DFT results

Co2Fe3Mn (Cmmm), (010) facet, 11.9 Å thick film | HSE06 hybrid DFT | work function: 4.71 eV
AuNi2Zr2 (P4/mbm), W-for-Zr substitution (W_{Zr}), 1 out of 12 | HSE06 hybrid DFT | substitution energy: 2.52 eV
CoFeTi6 (C2/m) | r2SCAN meta-GGA | lattice constant a: 5.341 Å | lattice constant b: 8.885 Å | lattice constant c: 3.032 Å | density: 5.638 g/cm³ | mean distance to the nearest neighbour: 2.535 Å | mean distance from Fe to its 8 nearest neighbours: 2.576 Å
ScLaO3 (P21/m) | DFT (PBEsol) (remark: without LO-TO splitting) | highest zone-center phonon: 601 cm-1
LiPtLa2In2Mg2 (P1) | HSEsol | calculated band gap: 0.00 eV
K2NiF4-type SnBa2O4, Sr-for-Ba substitution (Sr_{Ba}), 1 out of 10 | r2SCAN meta-GGA | lattice constant a: 4.148 Å | lattice constant c: 13.25 Å | mean distance from the doped site to its 9 nearest neighbours: 2.800 Å | change in volume per atom: -0.972 %
Sn2NiAuPd (P3m1), Bi-for-Sn substitution (Bi_{Sn}) (next to 3 Ni and 3 Pd), 1 out of 12 | rMS-RPBEl (remark: doubtful: it includes the strain energy of another functional's geometry) | substitution energy: 0.99 eV
PdCoSi (P4/nmm), neutral vacancy on the Si sublattice (V_{Si}), supercell of 24 atoms | HSE06 hybrid DFT | density of states within about 0.4 eV of the Fermi level: 0.218 states/eV per atom | spin polarisation near the Fermi level: -40.69 % | net spin moment of the cell: 9.838 μB | largest spin moment on one atom: 1.701 μB
ULaAs2 (P4/mmm), (110) facet, 11.8 Å thick film | DFT (PBEsol) | density of states within about 0.2 eV of the Fermi level: 1.998 states/eV per atom | spin polarisation near the Fermi level: 82.73 % | largest spin moment on one atom: 2.186 μB
VTiO4, (110)-cut slab, t_film ≈ 14 Å, surface ∥ parent {112}_tet, S replacing the outermost O | DFT (PBEsol) | work function: 5.28 eV
Sc5Co2 (C2/c), (001) surface, 12.6 Å film | r2SCAN+rVV10 | density of states within about 0.2 eV of the Fermi level: 1.004 states/eV per atom
SnInAg5 (P4/mmm) | r2SCAN meta-GGA | lattice constant a: 4.185 Å | lattice constant c: 8.058 Å
LaCu2 (I41/amd) | r2SCAN meta-GGA | density of states within about 0.2 eV of the Fermi level: 0.622 states/eV per atom
In6Au2AgNi3Pd3 (R3) | DFT (PBEsol) | volume: 17.7 Å³/atom
Cu2P, (111)-cut slab, about 12 Å thick, with palladium in place of the outermost copper | DFT-LDA | density of states within about 0.2 eV of the Fermi level: 0.530 states/eV per atom
InBr3 (C2/m) | HSE06+D3 | volume: 32.7 Å³/atom [measured: volume 30.33 Å³/atom (diffraction)]